Compound	Symmetry	Case	lab value	Functional	Remark	Result
La6PdGa2	P-62m, #189	(20-21) slab	-	r2SCAN	-	surface energy 0.88 J/m²
Mg2PtCu3	R-3m, #166	-	-	r2SCAN	-	magnetic moment 0.00 μB per atom
Ba2(SO4)2·H2O	P2_1, #4	-	-	r2SCAN	-	energy above competing phases 32 meV/atom
NaSrTeF	P4/nmm, #129	-	-	HSE06	-	calculated band gap 3.23 eV
Co2NiSn3	P6/mmm, #191	-	-	r2SCAN	-	volume 17.1 Å³ per atom
Nb8N9	I-4m2	-	-	r2SCAN	-	shear modulus 209 GPa; Young's modulus 517 GPa
β-InSe	-	-	band gap 1.34 eV (12 K, photoluminescence)	HSE06	-	calculated band gap 1.20 eV
Na6SeS5	P31m, #157	-	-	r2SCAN+rVV10	-	volume 22.3 Å³ per atom
CaLaAlGeN4	P2_1, #4	-	-	an estimate of Ce³⁺'s light (r2SCAN+U ΔSCF and a learned potential's force constants, scaled to measurement)	-	estimated energy of Ce³⁺'s 5d-4f emission 2.25 eV
CdSc8In22TcS48	R3, #146	(0001) slab	-	r2SCAN	-	surface energy 0.27 J/m²
In4GeS8	F-43m, #216	-	-	r2SCAN	-	volume 22.9 Å³ per atom
SrLa6Zr7N14	R-3, #148	-	-	r2SCAN	-	volume 14.6 Å³ per atom
CsTi2OTe2	P4/mmm, #123	-	-	r2SCAN	-	density 5.37 g/cm³; energy above competing phases -16 meV/atom; cohesive energy 4.60 eV/atom; states at Fermi level 0.31 per eV per atom
MnN	P6_3/mmc, #194	(10-10) slab	-	r2SCAN	on (10−10), with the saddle 0.44 eV below the gas	barrier to splitting gaseous H2O in r2SCAN 0.00 eV
CsDyRh4Ge4	P4/mmm, #123	-	-	r2SCAN	-	density 7.78 g/cm³; energy above competing phases 21 meV/atom; states at Fermi level 0.41 per eV per atom
YSi3	R-3m, #166	(0001) slab	-	r2SCAN+rVV10	-	surface energy 0.79 J/m²
Zn2As2O7	C2/c	neutral O vacancy	-	r2SCAN with the RPA's correction	-	energy of a vacancy of O with the RPA's correction 2.36 eV
Li6Hg3Al4SiS14	P3, #143	-	-	HSE06	-	calculated least direct gap 3.16 eV
Ti2Cd2B3	R-3m	(0001) surface	-	r2SCAN	on (0001), next to Cd	energy of H2's fragments side by side in r2SCAN 1.00 eV
K2BeSiS4	C2/c	-	-	r2SCAN	-	volume 22.6 Å³ per atom
LiLu2CuSe4	P21/c	-	-	r2SCAN	-	formation energy -1.60 eV per atom
GeO2	I4/m, #87	-	GeO2 (P42/mnm): volume 9.26 Å³/atom (diffraction)	PBEsol	-	volume 11.5 Å³ per atom
RbInTe2	I4/mcm, #140	(211) slab	-	r2SCAN+rVV10	-	surface energy 0.35 J/m²
NaSiBO4	Pca21	-	-	r2SCAN	-	shear modulus 59 GPa; Young's modulus 143 GPa